DFT results

With HISS+SOC, we obtain for stannite Cu2ZnGeSe4 [I-42m] (+1% uniaxial strain along [110]) a volume per atom of 21.9 Å³/atom. As measured, unstrained Cu2ZnGeSe4 (I-42m) has a volume of 21.73 Å³/atom (diffraction).
With PET-OMAD-S+D3(BJ) (machine-learned potential), we obtain for SnSc6Te10 [R-3m] (+3% biaxial strain in the (0001) plane) a volume per atom of 28.1 Å³/atom.
Calculations on cubic CaVO3 [Pm-3m] with DFT-PBEsol (remark: doubtful) yield a maximum spin magnetic moment on a single atom of 0.245 Bohr magnetons.
Calculations on Pt7In3 [C2/m] (at 5 GPa) with DFT-PBEsol yield a volume per atom of 15.9 Å³/atom.